orthorhombic Ba3Ag8 (Immm), Ag-site Pd (Pd(Ag)) (site 3 of 4), dopant: Pd, 6.25% by GGA-PBEsol -> electronic DOS in a window of about ±0.4 eV centered on the Fermi energy 0.371 states/eV per atom
2H-SnS2 (P-3m1) by HSE -> calculated maximum gap around the Fermi energy 2.342 eV, calculated E_LUMO − E_HOMO 2.342 eV [experiment: band gap = 2.34 eV (indirect absorption edge at 5-300 K)]
Hf2Ta3Ge4 (P21/c), neutral Ge-on-Ta antisite (14-fold site), 36-atom cell, from the pure elements by r2SCAN-L (remark: doubtful: it includes the strain energy of another functional's geometry) -> ΔE_f 3.96 eV
CuAl2-type AgIn2 by r²SCAN -> electronic DOS in a window of about ±0.4 eV centered on the Fermi energy 0.380 states/eV per atom
MnB4 (Pnnm), (010) surface, 10.7 Å film by GGA-PBEsol (remark: doubtful) -> magnetization M 0.07 μ_B/atom
monoclinic Li2RaGeTeSe3 (Cm) by PET-MAD-S 1.6 (machine-learned potential) -> volume per atom 29.0 Å^3/atom
tetragonal Cs5AuO2Se (P4/mmm) by HSE -> calculated maximum gap around the Fermi energy 2.203 eV, calculated E_LUMO − E_HOMO 2.203 eV
tetragonal Sr4Sb2O (I4mm) by MACE-MPA-0 (machine-learned potential) (remark: doubtful) -> elastic stiffness constant C44 22.06 GPa, ν (Hill average) 0.234, v_L (polycrystal) 4.049 km s⁻¹, transverse acoustic velocity v_T in polycrystalline form 2.386 km s⁻¹, Debye temperature (elastic) 250.7 K